1. TbHO (Pnma, orthorhombic): PBE shear modulus μ 42 GPa, Young's modulus 111 GPa
2. europium gallium silicide (EuGaSi) (P6_3/mmc, hexagonal): r²SCAN shear modulus μ 53 GPa, Young's modulus 124 GPa
3. vanadium silicide (VSi2) (Fddd, orthorhombic): r²SCAN shear modulus μ 145 GPa, Young's modulus 345 GPa [expt.: VSi2 (P6222): shear modulus 147.9 GPa (single crystal, Hill average of measured single-crystal elastic constants), Young's modulus 342.6 GPa (single crystal, Hill average of measured single-crystal elastic constants)]
4. Ti2V2Mo5C9 (P-6m2): r²SCAN shear modulus μ 208.7 GPa, Young's modulus 516 GPa
5. Na3ICl2 (C2/c, monoclinic): PBE shear modulus μ 4.4 GPa, Young's modulus 12 GPa
6. barium palladium germanide (BaPd2Ge2) (I4/mmm, tetragonal): r²SCAN shear modulus μ 22 GPa, Young's modulus 58 GPa
7. europium cobalt silicide (EuCo2Si2) (I4/mmm, tetragonal): r²SCAN shear modulus μ 88 GPa, Young's modulus 209 GPa
8. thallium lanthanum thorium sulfide (TlLaThS4) (I2_12_12_1, orthorhombic): r2SCAN+rVV10 shear modulus μ 28.7 GPa, Young's modulus 76.2 GPa
9. YCr2Si2C (P4/mmm, tetragonal), without spin polarization: r²SCAN shear modulus μ 112 GPa, Young's modulus 279 GPa
10. EuCuSi (Pnma): r²SCAN shear modulus μ 46 GPa, Young's modulus 112 GPa
11. tungsten manganese boride (W2MnB6) (Cmcm, orthorhombic): PBE shear modulus μ 228.6 GPa, Young's modulus 541 GPa
12. gallium vanadium oxide (GaVO4) (C2/m, monoclinic): r²SCAN shear modulus μ 64 GPa, Young's modulus 170 GPa